Q: What does DFT (PBEsol) give for MgTaNi2 (space group P4/mmm)?
A: The elastic Debye temperature θ$_{D}$ is 329.4 K.

Task: estimate the rMS-RPBEl result for MgCuIn (space group I4mm) (remark: doubtful).
Answer: ⟨v$_{F}$⟩ 9.593 10⁵ m/s

Task: estimate the r2SCAN meta-GGA result for rhombohedral Ga$_{2}$NAs (space group R3m, No. 160) (3 GPa).
Answer: 300 K lattice-scattering resistivity in the basal plane 38.40 μΩ cm, c-axis electron-phonon resistivity at 300 K 74.40 μΩ cm, electron-phonon coupling parameter 0.230 and electronic mean free path ℓ at 300 K 14.81 nm

Task: estimate the DFT (PBEsol) result for orthorhombic ZnCdMg$_{2}$O$_{4}$ (space group Amm2, No. 38).
Answer: hole effective mass (harmonic mean over directions) 0.848 m_e, isotropic shear modulus μ (Hill approximation) 33.99 GPa, modulus of elasticity (Hill average) 93.06 GPa, Poisson's ratio (Voigt–Reuss–Hill average) 0.369 and polycrystalline longitudinal sound velocity 5.910 km s⁻¹

Q: What does DFT-LDA give for tetragonal Ni$_{2}$TiZrGe$_{4}$ (space group P4mm, No. 99) (10 GPa)?
A: The theoretical band gap is 0.00 eV.

Task: estimate the TASK result for orthorhombic HgZn$_{2}$STe$_{2}$ (space group Imm2, No. 44).
Answer: theoretical E$_{g}$ (direct) 1.271 eV

Q: What does PET-MAD-S 1.6 (machine-learned potential) give for trigonal Be$_{6}$S$_{5}$O (space group P31m, No. 157) (+0.8% equibiaxial strain in (0001))?
A: The average volume per atom is 13.1 Å3/atom.

Task: estimate the vdW-DF3-opt2 result for orthorhombic GaIn$_{4}$P$_{5}$ (space group Imm2, No. 44).
Answer: theoretical band gap 0.52 eV
When Ga0.2In0.8P (alloy, F-43m) is measured, the band gap is 1.54 eV (single crystal, 300 K, direct, absorption).

Task: estimate the r2SCAN+D3(BJ)-ATM+SOC result for tetragonal InCu$_{2}$Rh (space group P4/mmm, No. 123).
Answer: average volume per atom 14.1 Å3/atom

Task: estimate the DFT (PBEsol) result for monoclinic PbHfSr$_{4}$O$_{8}$ (space group P2/m, No. 10) (+2.25% shear deformation between [001] and [010]).
Answer: theoretical band gap 1.89 eV

Q: What does r2SCAN meta-GGA give for tetragonal GaLiO$_{2}$ (space group I$\bar{4}$2d, No. 122)?
A: The Tr(κ$_{L}$)/3 at 300 K is 22.11 W m-1 K-1, the κ$_{ph}$(300 K) perpendicular to the c axis is 18.45 W m-1 K-1, the lattice thermal conductivity κ$_{L}$ along c at 300 K is 29.44 W m-1 K-1 and the direction-averaged lattice contribution to the thermal conductivity at 300 K with every element isotopically pure is 22.66 W m-1 K-1.
Experimentally, GaLiO2 (Pna21) has a thermal conductivity of 17 W/(m K) (single crystal, 295 K, 3-omega).

Task: estimate the HSE06 hybrid DFT result for tetragonal RuCaBa$_{2}$O$_{6}$ (space group I4/m, No. 87) (remark: not the ground state).
Answer: maximum site-projected spin moment 1.163 μ_B

Task: estimate the r2SCAN meta-GGA result for trigonal Cu$_{2}$BaGeS$_{4}$ (space group P3$_{1}$21, No. 152) (1 GPa).
Answer: unit-cell edge length a 6.194 Å, length of lattice vector c 15.39 Å, theoretical density 4.533 g/cm3, avg. NN distance r$_{NN}$ 2.366 Å, shortest Ba–neighbor distance in the first coordination shell 3.141 Å and first-shell Ba bond distance (max.) 3.978 Å
Experimentally, Cu2BaGeS4 (P3121) at ambient pressure has a = 6.209 Å (single crystal, 296 K, single-crystal X-ray diffraction). Experimentally, Cu2BaGeS4 (trigonal) at ambient pressure has a density of 4.473 g/cm³ (calculated from X-ray cell).

Task: estimate the HSE06 hybrid DFT result for trigonal HfAgRbF$_{6}$ (space group P312, No. 149).
Answer: elastic stiffness constant C$_{33}$ 17.68 GPa, elastic stiffness constant C$_{44}$ 8.69 GPa, Poisson's ratio (Voigt–Reuss–Hill average) 0.330, polycrystalline longitudinal sound velocity 2.599 km s⁻¹, transverse sound velocity v$_{t}$ of the polycrystalline aggregate 1.309 km s⁻¹ and elastic Debye temperature θ$_{D}$ 158.9 K

Q: What does DFT-LDA give for cubic BeMg$_{3}$Te$_{4}$ (space group P$\bar{4}$3m, No. 215)?
A: The highest Γ-point phonon frequency of the simulation cell is 419.1 cm-1 and the enthalpy of mixing ΔH$_{mix}$ from the F$\bar{4}$3m end members BeTe and MgTe is 37.43 meV/atom.

Q: What does TASK give for cubic AuCaSrP (space group F$\bar{4}$3m, No. 216)?
A: The electron band mass is 0.20 m_e.